DFT results

Compound	Symmetry	Case	Method	Remark	Result	expt.
trigonal Te	P3221	-	rVV10	-	atomic volume 35 Å³ per atom	volume = 33.94 Å³/atom (diffraction)
ordered Cd0.5Zn0.5Se	P-4m2	+3% biaxial strain in the (001) plane	PBEsol	-	me* 0.07 m_e	-
ordered W0.375Mo0.625N	P-6m2	at 10 GPa	r2SCAN	-	change in cell volume -2.470 %	-
ordered In0.5Ga0.5S	P4/mmm	-	PBE	-	bulk elastic modulus 62 GPa	-
ordered HgS0.6Se0.4	R3m	+1% biaxial strain in the (0001) plane	PBEsol	-	energy relative to the unstrained structure 1.449 meV atom⁻¹; mean in-plane normal stress in the tension-positive convention 0.898 GPa	-
ordered Mg0.5Zn0.5O	Cm	Cm order with 56% unlike pairs	LAK	doubtful: it includes the strain energy of another functional's geometry	ΔHf -2.4 eV/atom	-
Cu2MnGaTe4	I-4	+1.6% biaxial strain in the (001) plane, other dimensions held	PBEsol	-	density of states within about 0.2 eV of the Fermi energy 0.318 states/eV per atom; spin polarisation of the electronic states near the Fermi level 97.79 %; largest local spin magnetic moment μ_spin 3.844 μ_B; energy relative to the unstrained structure 4.756 meV atom⁻¹; mean in-plane normal stress in the tension-positive convention 1.720 GPa	-
CdHgZnS3	P3m1	-	PBEsol	-	hole effective mass (harmonic mean over directions) 0.196 m_e; G_VRH 20.02 GPa; Hill-averaged Young's modulus 54.45 GPa; C11 92.67 GPa; C12 47.54 GPa	-